Calculated properties

TiMo3Se6Te2 [Imm2]
functional: rev-vdW-DF2
volume: 21.9 Å³/atom

chalcopyrite CdGeAs2
functional: optB88-vdW
volume: 26.8 Å³/atom

Ba2IrAl [No. 160]
functional: r2SCAN meta-GGA
volume: 37.3 Å³/atom

Cu4Si2TeSe5 [No. 8]
functional: HSE06 hybrid DFT
volume: 21.9 Å³/atom

C14 TiCr2 [P63/mmc], -2% biaxial strain in the (0001) plane
functional: HISS
volume: 12.6 Å³/atom
experimental value: unstrained TiCr2 (P63/mmc): volume 14.05 Å³/atom (diffraction)

inverse perovskite Ti3InN
functional: DFT-LDA
volume: 14.0 Å³/atom

Zn2SnSiSb4 [No. 82]
functional: WC
volume: 29.6 Å³/atom

WMo2Te6 [No. 12], +1.2% isotropic strain within the (001) plane
functional: r²SCAN+rVV10
volume: 26.3 Å³/atom